LaMgGa (space group P63/mmc) by GGA-PBEsol => volume 24.8 Å³/atom; vs experiment: LaMgGa (P-62m): volume 25.56 Å³/atom (diffraction)
tetragonal BaCa2GaO4F (space group I4/mcm, No. 140) by r²SCAN => volume 13.7 Å³/atom
rhombohedral MgAg4As2 (space group R-3m, No. 166) by GGA-PBEsol => volume 17.7 Å³/atom
orthorhombic YGe3 (space group Cmcm, No. 63), external pressure of 2 GPa by PET-OMat-S (machine-learned potential) => volume 20.5 Å³/atom
CO2-III (space group Cmce, No. 64), under uniaxial strain of -1.2% in the [100] direction by HSE06+D3 => volume 15.1 Å³/atom; vs experiment: unstrained CO2 (Pa-3): volume 14.82 Å³/atom (150 K, diffraction)
monoclinic Mo2VTe6 (space group C2/m, No. 12) by rev-vdW-DF2 => volume 25.8 Å³/atom
tetragonal MgHfPtZn (space group P4/nmm, No. 129) by PET-OMat-S (machine-learned potential) => volume 17.5 Å³/atom
Cr5Ir (space group P4/mmm) by r²SCAN (remark: doubtful) => volume 13.2 Å³/atom